Calculated properties

When Zn₂Na₂O₃ (space group P2₁/c) (-1.2% biaxial strain parallel to (100)) is calculated with DFT-r2SCAN, the hole mass (harmonic mean over directions) is 0.783 m_e.

When In₃P₂As (space group P3m1) (-1% biaxial strain parallel to (0001)) is calculated with DFT-r2SCAN, the calculated smallest direct gap is 0.642 eV.

When a two-dimensional structure of MoReS₄ (same cell size and shape as ReMoSe₄) is calculated with DFT-r2SCAN, the density of states within about 0.2 eV of the Fermi level is 0.283 states/eV per atom, the spin polarisation near the Fermi level is 22.00 % and the largest spin moment on one atom is 0.428 μB.

When Al₃P₂As (space group P3m1) is calculated with r2SCAN+D3(BJ)-ATM (remark: without LO-TO splitting), the highest zone-center phonon is 449 cm⁻¹.

We ran WC on a two-dimensional structure of Sn₂ZrHfSe₈ (same cell size and shape as HfZrSn₂S₈) and found that its hole mass (harmonic mean over directions) is 0.239 m_e.

When AgHf₂ (space group I4/mmm) (at 3 GPa) is calculated with DFT-PBEsol, the lattice constant a is 3.154 Å, the lattice constant c is 11.69 Å, the density is 13.28 g/cm³, the mean distance to the nearest neighbour is 2.942 Å, the shortest distance from Ag to its first shell of neighbours is 2.942 Å and the longest distance from Ag to its first shell of neighbours is 3.154 Å.

We ran LAK on Fe2B (space group I4/mcm) and found that its density of states within about 0.2 eV of the Fermi level is 0.411 states/eV per atom, its spin polarisation near the Fermi level is -53.08 % and its largest spin moment on one atom is 2.476 μB. Experiment gives it an ordered moment of 1.9 μB (tetragonal CuAl2-type, for Fe).

We ran DFT (LDA) on hcp La (space group P6₃/mmc) and found that its density of states within about 0.2 eV of the Fermi level is 1.772 states/eV per atom and its mean Fermi velocity is 3.846 10⁵ m/s.

When LiAg3Ir2O6 (space group C2/m) (-1% uniaxial strain along [010]) is calculated with DFT-r2SCAN, the calculated band gap is 0.00 eV.

We ran non-SCC DFTB (tight binding) on beta-Si₃N₄ (space group P6₃/m) (initial structure: P63/m) and found that its volume is 10.5 Å³ per atom. Experiment gives it a volume of 10.39 Å³/atom (200 K, diffraction).

When AlSc₄N₅ (space group R-3m) is calculated with DFT-r2SCAN, the calculated smallest direct gap is 1.745 eV.

When Na3AsS4 (space group I-43m) (on the lattice of Na3PS4) is calculated with DFT-PBEsol, the bulk modulus is 30 GPa.

We ran DFT-PBE on PdTi₂TaSi₄ (space group Pmmm) and found that its volume is 15.0 Å³ per atom.

When ilmenite-type MgSnO3 (space group R-3) (+1.5% uniaxial strain along [0001]) is calculated with DFT-PBEsol, the volume is 11.4 Å³ per atom.

We ran GW (G0W0@PBE) on cubic perovskite SnCaO₃ (space group Pm-3m) and found that its calculated smallest direct gap is 4.582 eV.

We ran rigid-ion Morse (force field) on SnGeO₄ (space group I-4m2) (+2.4% uniaxial strain parallel to [001]) and found that its volume is 11.8 Å³ per atom.

We ran PBE0@PBE on SnZrCaPbO₆ (space group F-43m) and found that its calculated smallest direct gap is 5.404 eV.

When In2AsBr (space group P-6m2) is calculated with DFT (LDA) (remark: doubtful: it includes the strain energy of another functional's geometry), the formation energy is -0.17 eV per atom.

When Co10NiCu (space group P3m1) (-0.8% biaxial strain in the (0001) plane) is calculated with DFT-PBE, the calculated band gap is 0.00 eV.

We ran DFT-PBEsol on Ga₂GeSiO₇ (space group Cm) and found that its volume is 10.9 Å³ per atom.

When B2 RuV (space group Pm-3m) (-2% biaxial strain parallel to (001)) is calculated with WC, the density of states within about 0.2 eV of the Fermi level is 1.540 states/eV per atom and the mean Fermi velocity is 3.163 10⁵ m/s.

When ZnN2H4S (space group P21) is calculated with DFT-PBEsol, the lowest optical phonon at the zone centre (negative if imaginary) is 72.92 cm⁻¹, the mean electronic relative permittivity is 4.109 and the long-wavelength refractive index (mean over directions) is 2.027.

When Ga₂InScO₆ (space group P-3m1) is calculated with DFT-PBE, the elastic Debye temperature is 542.4 K.

When Sc2InAlGaN5 (space group Cm) (-1.5% biaxial strain in the (001) plane) is calculated with DFT-PBE, the electron effective mass is 0.55 electron masses.